Computed values

compound; space group; case; functional; result; experiment
Ga2TeSe; P3m1; -; PBE+D3(BJ); "a-axis lattice constant 3.938 Å; lattice parameter c 16.15 Å; crystallographic density Dx 5.298 g/cm^3; average nearest-neighbor distance ⟨dNN⟩ 2.517 Å; avg. interlayer spacing 8.075 Å"; -
luzonite-type In3GaAs4; P-43m, #215; -; LDA; a-axis lattice constant 5.920 Å; -
HfNb3C4; R-3m, #166; substitutional chromium on the niobium site (site 2 of 2), 1-in-12 replacement; GGA-PBEsol; "a-axis lattice constant 3.157 Å; lattice parameter c 30.98 Å; average bond length at the dopant site (6 nearest neighbors) 2.178 Å; volumetric strain based on volume per atom -1.157 %"; -
MgZn2S3; P3m1; -; GGA-PBEsol; "a-axis lattice constant 3.850 Å; lattice parameter c 9.478 Å"; -
Janus PtSSe; -; -; PBE+D3(BJ); "a-axis lattice constant 3.677 Å; lattice parameter c 4.705 Å; crystallographic density Dx 9.225 g/cm^3; average nearest-neighbor distance ⟨dNN⟩ 2.450 Å; avg. interlayer spacing 4.705 Å"; -
LuSi2NbO8; I-4m2; -; GGA-PBE; "a-axis lattice constant 6.658 Å; lattice parameter c 5.972 Å"; -
Cd2Zn2SiGeS8; C2/m; Al substituting for Ge, 1 in 4; GGA-PBE; "a-axis lattice constant 12.87 Å; b-axis lattice constant 7.293 Å; lattice parameter c 7.336 Å; average bond length at the dopant site (6 nearest neighbors) 2.465 Å; volumetric strain based on volume per atom -0.369 %"; -
CuGaSe2; P3m1, #156; -; GGA-PBEsol; "a-axis lattice constant 3.948 Å; lattice parameter c 6.444 Å"; -
Hg5SSe4; R3m, #160; -; GGA-PBEsol; "a-axis lattice constant 4.308 Å; lattice parameter c 52.81 Å; crystallographic density Dx 7.927 g/cm^3; average nearest-neighbor distance ⟨dNN⟩ 2.626 Å; shortest interatomic contact 2.551 Å"; -
hexagonal InGaO3; -; substitutional fluorine on the oxygen site (4-fold site), 5.56% F-doped; GGA-PBEsol; "a-axis lattice constant 3.340 Å; lattice parameter c 12.23 Å; average bond length at the dopant site (4 nearest neighbors) 2.278 Å; volumetric strain based on volume per atom 2.084 %"; -
rhombohedral Cr2S3; R-3; -; r²SCAN; "a-axis lattice constant 5.954 Å; lattice parameter c 16.79 Å"; a = 5.936, c = 16.669 Å (powder, X-ray diffraction)
Li2NaAgS2; P-4m2, #115; substitutional cadmium on the lithium site (site 2 of 2), 1-in-8 replacement; GGA-PBE; "a-axis lattice constant 4.394 Å; lattice parameter c 6.106 Å; average bond length at the dopant site (4 nearest neighbors) 2.778 Å; volumetric strain based on volume per atom 3.674 %"; -
Mo; Im-3m, #229; substitutional iron, 12.5% Fe-doped; GGA-PBE; "a-axis lattice constant 3.130 Å; average bond length at the dopant site (8 nearest neighbors) 2.711 Å; volumetric strain based on volume per atom -3.057 %"; -
Sr2PH; P3m1, #156; -; GGA-PBEsol; "a-axis lattice constant 4.400 Å; lattice parameter c 6.840 Å"; -
In2O3; Pbcn; -; r²SCAN; "a-axis lattice constant 7.974 Å; b-axis lattice constant 5.516 Å; lattice parameter c 5.611 Å"; a = 7.929, b = 5.482, c = 5.59 Å (powder, on the paper's own axes)
Ge2As2Te5; P-3m1, #164; substitutional aluminum on the germanium site, 1-in-8 replacement; rev-vdW-DF2; "a-axis lattice constant 4.141 Å; lattice parameter c 16.62 Å; average bond length at the dopant site (6 nearest neighbors) 2.888 Å; volumetric strain based on volume per atom -0.699 %"; -
MgZnO2; R-3m, #166; +2.4% biaxial epitaxial strain on (0001), i.e. {111} referred to the cubic parent cell; GGA-PBEsol; "a-axis lattice constant 3.079 Å; lattice parameter c 14.40 Å"; -
Sc4Ir7Si6; Im-3m, #229; substitutional germanium on the silicon site, 1-in-12 replacement; GGA-PBE; "a-axis lattice constant 8.077 Å; average bond length at the dopant site (5 nearest neighbors) 2.580 Å; volumetric strain based on volume per atom 0.438 %"; -
SnPS3; Pc; -; rVV10; "a-axis lattice constant 6.675 Å; b-axis lattice constant 7.526 Å; lattice parameter c 11.39 Å"; a = 9.378, b = 7.488, c = 6.513 Å (ferroelectric monoclinic Pn, Pn setting, x-ray diffraction, on the paper's own axes)
TiNbCo4; F-43m, #216; -; GGA-PBEsol; a-axis lattice constant 6.600 Å; -
1T-HfS2; P-3m1, #164; substitutional iodine on the sulfur site, doped at 1 in 18, biaxially strained by +1.6% in the (0001) plane; PBE+D3(BJ); "a-axis lattice constant 3.656 Å; lattice parameter c 5.892 Å; average bond length at the dopant site (3 nearest neighbors) 2.941 Å; volumetric strain based on volume per atom 2.950 %"; -
Ga4AlN5; R3m, #160; substitutional cadmium on the gallium site (site 2 of 4), 1-in-16 replacement; GGA-PBEsol; "a-axis lattice constant 3.174 Å; lattice parameter c 39.09 Å; average bond length at the dopant site (4 nearest neighbors) 2.153 Å; volumetric strain based on volume per atom 1.658 %"; -
3C-SiC; F-43m; Ge substituting for Si, 1 in 16; GGA-PBEsol; "a-axis lattice constant 4.372 Å; average bond length at the dopant site (4 nearest neighbors) 1.959 Å; volumetric strain based on volume per atom 0.873 %"; -
Ti2HfCN2; I4/mmm, #139; -; r²SCAN; "a-axis lattice constant 3.123 Å; lattice parameter c 13.00 Å"; -